Calculated properties

[r2SCAN] perovskite NbCaO3: volume per atom = 12.2 Å³/atom
[r2SCAN] Al5GaO9 (C2/m): volume per atom = 9.6 Å³/atom
[r²SCAN+rVV10] TaCsS3 (P2_1): volume per atom = 27.8 Å³/atom
[PBEsol] SnIn2HgP4 (I-4): volume per atom = 25.2 Å³/atom
[PBEsol] Ir3PtP2 (I41md): volume per atom = 14.3 Å³/atom
[r²SCAN+rVV10] Ga2MgTe4 (R-3m): volume per atom = 30.5 Å³/atom
[HSEsol] Ba24Sb7HB8O24 (Cm): volume per atom = 23.8 Å³/atom
[r²SCAN+rVV10] ordered Cs0.5Na0.5LuTe2 (R-3m): volume per atom = 33.6 Å³/atom
[r²SCAN+rVV10] ZrLu2CaSeS5 (Cm): volume per atom = 24.8 Å³/atom
[HSE06] monoclinic Mo2ZrO8 (C2/c): volume per atom = 13.1 Å³/atom [experimental value: volume 13.00 Å³/atom (diffraction)]
[r2SCAN] Te3SO12 (P-1): volume per atom = 12.4 Å³/atom
[r²SCAN+rVV10] ScGeSe3 (P-31m): volume per atom = 25.0 Å³/atom
[r²SCAN+rVV10] Al2Cs3H3F6 (P6_3/mmc): volume per atom = 18.0 Å³/atom
[r2SCAN] SrOsAl4 (Pmma): volume per atom = 20.2 Å³/atom
[r2SCAN] BiSnLa4ON (Pmn2_1): volume per atom = 29.5 Å³/atom
[r2SCAN] CuAlO2 (P63/mmc): volume per atom = 9.9 Å³/atom [experimental value: CuAlO2 (R-3m): volume 10.04 Å³/atom (diffraction)]